Calculations on marshite (CuI) with r2SCAN meta-GGA yield a calculated E_gap of 1.67 eV. In experiments on CuI (F-43m), the band gap is 2.95 eV.

With GGA-PBE, we obtain for the (001) surface of theta-Al2O3 (10.9-Å-thick slab) a CBM depth below vacuum of 4.04 eV. Experimentally, Al2O3 (amorphous) has an electron affinity of 3 eV.

With PET-OMAD-S+D3(BJ) (machine-learned potential), we obtain for monoclinic Bi2Sb2TeSe5 (Pm, No. 6) a Voigt–Reuss–Hill shear modulus of 22.34 GPa, an isotropic Young's modulus in the Voigt–Reuss–Hill (VRH) scheme of 57.84 GPa, a highest zone-center phonon frequency of the computed cell of 193.2 cm^-1 and a mixing energy relative to BiSbTe3 and BiSbSe3 in the R3m structure of -6.872 meV per atom.

With DFT-LDA, we obtain for monoclinic RhAsSe3 (C2/m, No. 12) a ΔHf of -0.26 eV/atom.

Calculations on trigonal ordered In0.5Ga0.5P (P3m1, No. 156) with r2SCAN meta-GGA yield a calculated widest gap in the density of states around EF of 1.025 eV and a calculated HOMO-LUMO energy gap ΔEHL of 1.025 eV. When In0.5Ga0.5P (alloy, F-43m) is measured, the band gap is 1.98 eV.

With MACE-MPA-0 (machine-learned potential), we obtain for rhombohedral Li2AuAlAs2 (R3m, No. 160) (remark: without LO-TO splitting) a highest phonon wavenumber at q = 0 (without LO–TO splitting) of 378 cm^-1.

With PBE+D3(BJ), we obtain for the (010) surface of monoclinic Al5GaSb6 (Cm, No. 8) (13.2-Å-thick slab) a calculated Eg^dir of 1.242 eV.

Calculations on a tantalum-for-hafnium substitution in hexagonal ordered Hf0.5Zr0.5 (P-6m2, No. 187) (Ta doping level: 12.5%) with GGA-PBEsol yield a near-Fermi-level density of states (DOS, window half-width ≈ 0.4 eV) of 1.094 states/eV per atom.